{"compound": "monoclinic MoAs2", "space_group": "C2/m", "system": "+5.4% shear deformation between [001] and [010]", "method": "PBE", "calculated band gap [eV]": 0.00, "observed": "unstrained MoAs2 (C2/m): band gap = 0 eV (a metal, no gap)"}
{"compound": "tetragonal ordered Sn0.25Si0.25Ge0.5", "space_group": "P-4m2", "method": "r2SCAN", "Poisson's ratio (Hill average)": 0.217, "Vickers hardness (empirical estimate) [GPa]": 7.099, "longitudinal speed of sound in a polycrystal [km/s]": 5.155, "transverse speed of sound in a polycrystal [km/s]": 3.097, "elastic Debye temperature [K]": 350.0}
{"compound": "InSbTe3", "system": "2D slab", "method": "PBEsol", "remark": "doubtful", "electron affinity [eV]": 4.58}
{"compound": "monoclinic RhSi", "space_group": "P2_1/c", "method": "PBEsol", "density of states within about 0.2 eV of the Fermi level [states/eV per atom]": 0.093}
{"compound": "orthorhombic ordered Sn0.75Si0.25O2", "space_group": "Cmmm", "system": "+1% [001] uniaxial strain", "method": "PBE", "remark": "doubtful", "static dielectric constant": 14.1}
{"compound": "monoclinic ordered LiGa0.5Al0.5O2", "space_group": "C2/m", "method": "PBEsol", "volume [Å³ per atom]": 8.5}
{"compound": "trigonal SnReS2Se2", "space_group": "P3m1", "method": "rev-vdW-DF2", "density of states within about 0.2 eV of the Fermi level [states/eV per atom]": 0.509}
{"compound": "tetragonal In3PAs2", "space_group": "I-4m2", "method": "r2SCAN", "remark": "without LO-TO splitting", "highest zone-center phonon [cm⁻¹]": 304}
{"compound": "HfSSe", "system": "2D slab, +1.6% uniaxial strain along the shortest lattice vector", "method": "PBEsol", "remark": "doubtful", "electron affinity [eV]": 5.01}
{"compound": "rhombohedral ordered In0.5Al0.5N", "space_group": "R-3m", "method": "HSE06", "calculated band gap [eV]": 2.81, "observed": "In0.5Al0.5N (alloy, wurtzite, P63mc): optical gap = 2.56 eV (film, sputtered on sapphire, degenerate n-type 10^20-10^21 cm-3, Burstein-Moss shifted)"}
{"compound": "kyanite (Al2SiO5)", "system": "at 4.5 gigapascals", "method": "PBEsol", "calculated band gap [eV]": 5.76, "observed": "Al2SiO5 (kyanite, P-1) at ambient pressure: band gap = 9.4 eV (300 K, normal-incidence specular reflectance)"}
{"compound": "cubic Ba2BiTaO6", "system": "(001)-plane biaxial strain: +0.8%", "method": "PBE", "volume [Å³ per atom]": 16.5}
{"compound": "orthorhombic ordered W0.5Mo0.5", "space_group": "Cmmm", "system": "+1.5% shear deformation between [100] and [001]", "method": "PET-MAD-S 1.6 (machine-learned potential)", "energy relative to the unstrained cell [meV/atom]": 1.193, "shear stress [GPa]": 1.589}
{"compound": "tetragonal ordered Hf0.5Zr0.5N", "space_group": "P4/mmm", "system": "(001)-plane biaxial strain: -3%", "method": "BLYP", "remark": "without LO-TO splitting", "highest zone-center phonon [cm⁻¹]": 551}
{"compound": "erniggliite (Tl2As2SnS6)", "method": "MACE-MPA-0 (machine-learned potential)", "volume [Å³ per atom]": 27.2, "observed": "volume = 25.17 Å³/atom (diffraction)"}
{"compound": "hexagonal Co2Al5", "space_group": "P6_3/mmc", "system": "(0001)-plane biaxial strain: +3%", "method": "LAK", "density of states within about 0.4 eV of the Fermi level [states/eV per atom]": 0.289}